Simulation summary

- ordered SnS0.25Se0.75 in R-3m, #166, under uniaxial strain of -3.6% in the [1-100] direction: vdW-DF-C09 lowest optical phonon at the zone centre (negative if imaginary) 39.11 cm⁻¹
- Al3Hf2Ti2 in P6/mmm, #191: PET-OMat-S (machine-learned potential) lowest optical phonon at the zone centre (negative if imaginary) 89.87 cm⁻¹
- CuLaLu2 in P4mm, #99: r²SCAN volume 26.6 Å³ per atom
- In3GaTeS3 in Pm, +1.5% biaxial strain in the (001) plane: r²SCAN (remark: without LO-TO splitting) highest zone-center phonon 337 cm⁻¹
- CsAuF6 in R-3, -3% biaxial strain in the (10-10) plane: PBEsol (remark: without LO-TO splitting) highest zone-center phonon 616 cm⁻¹; vs measured: unstrained CsAuF6 (R-3): highest zone-centre phonon = 640 cm⁻¹ (powder, infrared absorption)
- N2SrTa in R-3m, #166: HSE06 (remark: doubtful: it includes the strain energy of another functional's geometry) formation energy -1.05 eV per atom
- CoW in Pmma, #51, +1.5% biaxial strain in (001), no Poisson relaxation: r²SCAN density of states within about 0.2 eV of the Fermi level 0.840 states/eV per atom, mean Fermi velocity 3.848 10⁵ m/s, mean in-plane stress, positive in tension 10.08 GPa
- Li2Pb2S3 in C2/m, #12: LDA (remark: doubtful: it relaxed to a cell whose proportions differ from the given one's by over 8%; without LO-TO splitting) highest zone-center phonon 436 cm⁻¹
- LiGeP in P3m1: MS2 formation energy -0.32 eV per atom
- Ni2Ta in Cmmm, #65: PET-OMat-S (machine-learned potential) (remark: without LO-TO splitting) highest zone-center phonon 227 cm⁻¹
- LaLi5F8 in I-4m2: r²SCAN volume 11.0 Å³ per atom
- Al2AsBi3In2 in P-4m2, #115: r²SCAN elastic constant C44 27.09 GPa, Poisson's ratio (Hill average) 0.292, longitudinal speed of sound in a polycrystal 3.416 km/s, transverse speed of sound in a polycrystal 1.850 km/s, elastic Debye temperature 192.6 K